Computed values

MnTe (Cmc21) by WC -> net magnetic moment μ 0.00 μB/atom
monoclinic Co1 Fe2 Mn1 (C2/m) by LDA (VWN) -> net magnetic moment μ 1.97 μB/atom
Cr1 S8 Sn2 W1, isolated sheet, biaxially strained in plane by +4.5% by PBEsol -> net magnetic moment μ 0.09 μB/atom
cubic Mg1 Ni1 S2 (Fd-3m), using the MnNiS2 cell parameters by rVV10 (remark: doubtful) -> net magnetic moment μ 0.29 μB/atom
monoclinic Fe1 Ga2 Mn5 O12 (Cm) by PBE+U -> net magnetic moment μ 1.15 μB/atom
perovskite KNiF3 (Pm-3m) by r²SCAN -> net magnetic moment μ 0.00 μB/atom
Y2MnO4 (Cmce) by PBE+U -> net magnetic moment μ 0.00 μB/atom
CuCo7 (P4/mmm), -0.5% biaxial strain in the (001) plane by PBEsol -> net magnetic moment μ 1.41 μB/atom
tetragonal Hf1 Mn1 O6 Sr2 (P4/mmm) by PW91 (remark: not the ground state) -> net magnetic moment μ 0.30 μB/atom
trigonal Hg4 Mn1 O5 (P3m1) by r²SCAN -> net magnetic moment μ 0.00 μB/atom
tetragonal Cu3 Mn1 Ni4 (I4/mmm) by WC -> net magnetic moment μ 0.58 μB/atom
tetragonal Hf1 O4 V1 (P-4m2) by PBEsol+U -> net magnetic moment μ 0.17 μB/atom
rhombohedral Al1 Ti1 Zr2 (R-3m) by PBE -> net magnetic moment μ 0.00 μB/atom
L10 NiFe by PBEsol -> net magnetic moment μ 1.57 μB/atom; vs experiment: Fe0.5Ni0.5 (alloy, Fm-3m): saturation moment per atom 1.65 μB (magnetisation)
NiCrO4 (Cmcm), +1% uniaxial strain along [100], other dimensions held by PBE -> net magnetic moment μ 0.33 μB/atom
monoclinic Cd1 Cl4 Ni1 (C2/m), [010] axis strained uniaxially by +1.2% by LDA -> net magnetic moment μ 0.33 μB/atom